Computed values

Sc2Hf3TiN6 in C2/m / r²SCAN / Ti quadrupolar coupling constant C_Q (absolute value) 2.91 MHz / highest Ti NQR frequency 0.624 MHz
EuRu₂Ge₂ in #139 / r²SCAN / average volume of europium atoms by Bader partitioning 18.9 Å3 / average volume of ruthenium atoms by Bader partitioning 19.2 Å3 / average volume of germanium atoms by Bader partitioning 17.6 Å3
Cu₉Ag in #123 / r²SCAN (remark: metallic, and in good metals electrons carry most of the heat) / bulk-to-shear modulus ratio 2.99 / speed of sound (longitudinal) 4.87 km s⁻¹ / shear wave velocity 2.34 km s⁻¹ / mean sound velocity v_m 2.64 km s⁻¹ / Debye temperature 342 K / glass limit of κ_lat 1.0 W/(m·K)
langasite-type Ba₃Fe₃TaSi₂O₁₄ / HSE / size of the largest magnetic moment inside any iron atomic sphere 3.85 μB / size of the largest magnetic moment inside any oxygen atomic sphere 0.16 μB
Ca2Pd3Au4 in Fmmm / r²SCAN / density of states at the Fermi level 0.29 per eV per atom
Mg3Zn9Al2 in Immm / r²SCAN / average volume of magnesium atoms by Bader partitioning 6.9 Å3 / average volume of zinc atoms by Bader partitioning 20.4 Å3 / average volume of aluminum atoms by Bader partitioning 13.6 Å3
Pt₂RhSb in #65 / r²SCAN / Fermi-level DOS projected onto Pt 5d orbitals (per eV per Pt atom) 0.25 / Fermi-level DOS projected onto Rh 4d orbitals (per eV per Rh atom) 0.53 / Fermi-level DOS projected onto Sb 5s orbitals (per eV per Sb atom) 0.034 / Fermi-level DOS projected onto Sb 5p orbitals (per eV per Sb atom) 0.087
KIO₃ (potassium iodate) in #161 / r²SCAN / average volume per atom 17.8 Å³ per atom; vs observed: KIO3 (P1): volume = 17.78 Å³/atom (diffraction)
MgPaI6 in C2/m / r²SCAN+rVV10 / saturation magnetic polarisation J_s 0.036 T
Ti₃InN in #65 / r²SCAN / average volume of titanium atoms by Bader partitioning 12.1 Å3 / average volume of indium atoms by Bader partitioning 27.9 Å3 / average volume of nitrogen atoms by Bader partitioning 12.0 Å3
PtTeCl in #131 / r²SCAN+rVV10 / occupation n_3p per Cl atom 5.4 / mean energy of the filled chlorine 3p states measured from the Fermi level -4.44 eV
Ba3In2As4 in C2/m / r²SCAN+rVV10 shifted to the HSE06 gap / long-wavelength refractive index 3.30 / ion-clamped dielectric constant 10.9 / n at 589 nm 3.87 / birefringence in the long-wavelength limit 0.262 / birefringence Δn at 589 nm 0.127 / photon energy at which the direct absorption coefficient reaches 1 μm⁻¹ 0.76 eV
BaRuCl₆ in #15 / r²SCAN+rVV10 / avg. Bader charge (Ba) 1.63 e / avg. Bader charge (Ru) 1.41 e / avg. Bader charge (Cl) -0.51 e
Ti₄FeSb₂ in #140 / r²SCAN / largest magnetic moment from the spin density integrated over an atomic sphere 1.75 μB
V₃GaN in #63 / r²SCAN / stiffness matrix element C11 281 GPa / stiffness matrix element C12 108 GPa / stiffness matrix element C13 101 GPa / stiffness matrix element C22 205 GPa / stiffness matrix element C23 93.2 GPa / stiffness matrix element C33 354 GPa
Ir2HfGa in P4/mmm / r²SCAN / maximum ρλ over the transport axes 36.3 ×10⁻¹⁶ Ω m²